Computed values

Bi2MoO6 [P21/c]
functional: PBE+U
unit-cell edge length a: 17.519 angstrom
cell parameter along the b axis: 22.876 angstrom
lattice parameter c: 5.668 angstrom
β: 90.55 degrees

AuI (gold(I) iodide) [P42/ncm]
functional: r2SCAN0
ΔHf: -0.18 eV per atom
lab value: formation enthalpy = 0.8 kJ/mol (298 K)

Cd12Ge17B8O58 [P-4]
functional: DFT (PBEsol)
ΔHf: -1.77 eV per atom

CsCl-type iron monoaluminide
functional: B3LYP
average volume per atom: 13.6 A^3/atom
lab value: volume = 12.32 Å³/atom (diffraction)